cubic Mg4TeSe3 [Pm-3m], under biaxial strain of +1% in the (111) plane / HISS / calculated band gap 2.31 eV
tetragonal SnIn2Au2Sb [P-4m2] / HISS / calculated band gap 0.00 eV
tetragonal Sr4As2N [I4/mmm], keeping the Sr4Au2N lattice / r2SCAN+SOC / calculated band gap 0.00 eV
rhombohedral Al2InBP4 [R3m] / TPSSh / calculated band gap 0.96 eV
InAlTe3 [P21/m], +3.6% shear strain between [010] and [001] / HSE06+D3 / calculated band gap 1.12 eV
Ga2GeSe [I-42d], at 6 GPa / revM06 / calculated band gap 3.16 eV
monoclinic In2HgCu2Se5 [Cm] / GAM / calculated band gap 0.00 eV
ZnTe / HSE / calculated band gap 2.23 eV; vs expt.: band gap = 2.26 eV (cubic, 300 K)
BaCd2N2 [P-3m1] / SCAN (remark: doubtful: the gap is so narrow that the bands may be crossed or inverted) / calculated band gap 0.08 eV
ZnS [P3m1], +2.4% biaxial strain in the (0001) plane, other dimensions held / optB88-vdW / calculated band gap 1.83 eV; vs expt.: unstrained ZnS (β (cubic)): band gap = 3.6 eV (direct)
GeSi9 [I-4] / r²SCAN / calculated band gap 0.77 eV
monoclinic BiLu2AsO8 [C2] / HISS / calculated band gap 3.97 eV
orthorhombic VNb2TaN4 [Pmm2] / GGA-PBEsol / calculated band gap 0.00 eV
CsCl-type HfRu / GGA-PBEsol / calculated band gap 0.00 eV
cubic Ir7Fe [Fm-3m], at 15 gigapascals / PBEsol+DMFT (remark: not the ground state) / calculated band gap 0.00 eV
rhombohedral Ni3NbSi4 [R3] / optB88-vdW / calculated band gap 0.00 eV
tetragonal Sn2ZrHfAs2 [P4mm] / HSE / calculated band gap 0.00 eV
rhombohedral Cd3HgSTe3 [R3m] / B3LYP / calculated band gap 0.88 eV
cubic PtPdNb6 [Pm-3] / HSE / calculated band gap 0.00 eV
monoclinic Y2MgF8 [C2/m], uniaxial [010] strain of +3%, laterally clamped / revPBE0 / calculated band gap 10.42 eV
orthorhombic OsLaSi3 [Fmm2] / r²SCAN / calculated band gap 0.00 eV
CsBa2TaO5 [Immm], on the lattice of RbBa2TaO5 / DD-RSH-CAM / calculated band gap 5.87 eV
rhombohedral InPdCuLa [R3m], keeping the LaPtPdIn lattice / DFT-LDA / calculated band gap 0.00 eV
rhombohedral Sb4S3SeTe2 [R3m] / HSE06+D3(BJ) / calculated band gap 0.37 eV
monoclinic Y2SrTe4 [P2/m] / GW (G₀W₀@r2SCAN) / calculated band gap 1.82 eV
wurtzite BAs [P63mc] / r2SCANh / calculated band gap 1.83 eV; vs expt.: BAs (cubic (zinc blende), F-43m): band gap = 1.82 eV (single crystal, 300 K, UV-visible absorption)
rhombohedral YKSe2 [R3m] / BLYP / calculated band gap 2.15 eV
orthorhombic Ga3NiLa2 [Pmm2] / HSEsol / calculated band gap 0.00 eV
tetragonal Hg4MgSTe4 [I-4m2] / HSE / calculated band gap 0.50 eV
monoclinic Zn3Mg3S2Se4 [Cm], -1% uniaxial deformation along [010] / GGA-PBEsol / calculated band gap 1.85 eV
monoclinic InCl2I [C2/m] / GW (G₀W₀@PBE) / calculated band gap 4.47 eV
TaMo4 [I4/mmm] / HSE12s / calculated band gap 0.00 eV